First-principles data

Task: estimate the DFT-HSE06 result for CdPb4Se5 (#139).
Answer: calculated smallest direct gap 1.073 eV and directionally averaged hole effective mass (harmonic mean) 0.224 m₀

Task: estimate the DFT-HSE06 result for ZnSiSbAs (I212121).
Answer: calculated smallest direct gap 1.064 eV

Task: estimate the r2SCAN+rVV10 result for ordered Sn0.375Ge0.625Se (#8) (Cm ordering, 25% unlike pairs).
Answer: calculated smallest direct gap 1.035 eV

Task: estimate the optB88-vdW result for SrHOBr (P63mc).
Answer: calculated smallest direct gap 4.511 eV

Q: What does mBJ give for Na2AgTl3S6 (#12) (+1.5% (001) biaxial strain)?
A: The calculated smallest direct gap is 1.034 eV.

Task: estimate the DD-r2SCANH result for Sr4Zr3O10 (#139).
Answer: calculated smallest direct gap 6.004 eV

Task: estimate the DD-PBE0 result for C4H4I2HgN2 (#15) (with the lattice vectors of C4H4Br2HgN2).
Answer: calculated smallest direct gap 2.679 eV

Task: estimate the r2SCANh result for Zr2N2Te (#71).
Answer: calculated smallest direct gap 1.393 eV and median energy of optical transitions 4.964 eV

Q: What does PBE0 give for KHBr2 (#140)?
A: The calculated smallest direct gap is 6.174 eV.

Q: What does HSE06+D3(BJ) give for C6H4Br2O2Se (#7) (at a pressure of 1 GPa)?
A: The calculated smallest direct gap is 4.061 eV.

Experimentally, Zr0.5Ti0.5O2 (alloy, Pbcn) has a band gap of 3.65 eV (diffuse reflectance at room temperature).
Q: What does evGW0@r2SCAN give for ordered Zr0.5Ti0.5O2 (#113)?
A: The calculated smallest direct gap is 4.436 eV.

Task: estimate the LC-ωPBE result for ordered Ge1.5Si1.5N4 (#146) (+3% axial strain in the [0001] direction).
Answer: calculated smallest direct gap 10.36 eV

Task: estimate the DD-r2SCANH result for COSe (#160) (+4.5% (10-10) biaxial strain).
Answer: calculated smallest direct gap 7.856 eV

Q: What does DFT-HSE06 give for LaHgSbS (#166) (-3.6% biaxial strain parallel to (0001), zero out-of-plane strain)?
A: The calculated smallest direct gap is 0.370 eV.

Task: estimate the r2SCAN+D4 result for SO3 (#114) (at a pressure of 2 GPa).
Answer: calculated smallest direct gap 6.268 eV

Q: What does DD-r2SCANH give for C16H6S6 (C2/c) (at 1.5 GPa)?
A: The calculated smallest direct gap is 2.676 eV.

As measured, AlSb (F-43m) has a smallest direct gap of 2.22 eV (300 K, optical).
Q: What does DFT-HSE06 give for wurtzite AlSb?
A: The calculated smallest direct gap is 1.543 eV.

Q: What does DD-RSH-CAM give for PdO2F2 (P-1) (at 1 GPa)?
A: The calculated smallest direct gap is 3.256 eV.

Q: What does DFT-PBEsol give for InGa5Al2As8 (#5) (at a pressure of 3 GPa)?
A: The calculated smallest direct gap is 0.809 eV.

Q: What does HSE12s give for HfTiGe2O8 (#44) (+0.75% (001) biaxial strain)?
A: The calculated smallest direct gap is 3.844 eV.

Q: What does M06-SX give for Mg3Cd2ZnS6 (#156)?
A: The calculated smallest direct gap is 2.982 eV.

Task: estimate the optB86b-vdW result for Ag2AlGaO4 (#10) (with the lattice vectors of Ag2ScAlO4).
Answer: calculated smallest direct gap 1.049 eV

Q: What does TASK give for Al2Ga2P3As (#156)?
A: The calculated smallest direct gap is 2.413 eV.

Q: What does DSH give for Sn3SbO4F3 (R3)?
A: The calculated smallest direct gap is 5.186 eV.